Within DFT-HSE06, PrVO$_3$ (space group Pm$\bar{3}$m, cubic) is found to have a highest spin magnetic moment among all atomic sites of 2.131 Bohr magnetons. In the lab, PrVO3 (P21/c) shows an ordered moment of 1.62 μB (single crystal, for Pr, 10 K, single-crystal neutron diffraction).

Within DFT-HSE06, HgFeAl4Se8 (space group F-43m) (+2.25% biaxial strain in the (001) plane) is found to have a highest spin magnetic moment among all atomic sites of 3.538 Bohr magnetons.

Within DFT-r2SCAN, hollandite-type manganese dioxide (ferromagnetic (001) planes stacked antiferromagnetically) is found to have a highest spin magnetic moment among all atomic sites of 2.759 Bohr magnetons and a total energy relative to the ferromagnetically initialized calculation of -38.09 meV per Mn atom. Measurements on MnO2 (P42/mnm) find an ordered moment of 2.34 μB (for Mn).

Within PBE+U, NaCo2Ga3O8 (space group Pmna, #53) is found to have a highest spin magnetic moment among all atomic sites of 3.070 Bohr magnetons.

Within DFT-PBE, Cr$_2$TlB$_2$ (space group Pnnm, orthorhombic) is found to have a highest spin magnetic moment among all atomic sites of 1.910 Bohr magnetons.

Bi2FeAlO6 (space group R-3) (+2% biaxial strain in the (0001) plane, other dimensions held) was studied in DFT-PBE, where its highest spin magnetic moment among all atomic sites equals 3.977 Bohr magnetons, its E(ε) − E(0) equals 9.062 meV atom⁻¹ and its ⟨σ$_∥$⟩ (tension positive) equals 6.176 GPa.

Within PBEsol+U, rhombohedral BFO (space group R3c, rhombohedral) (at 3 GPa) is found to have a highest spin magnetic moment among all atomic sites of 4.171 Bohr magnetons. As measured, BiFeO3 (R3c) at ambient pressure has an ordered moment of 3.75 μB (for Fe).

Within DFT-r2SCAN, CrPS4 (space group C2/m) (-0.75% biaxial strain in the (001) plane) is found to have a highest spin magnetic moment among all atomic sites of 2.752 Bohr magnetons. Experimentally, unstrained CrPS4 (C2/m) has an ordered moment of 2.8 μB (for Cr, 3 K, neutron powder diffraction).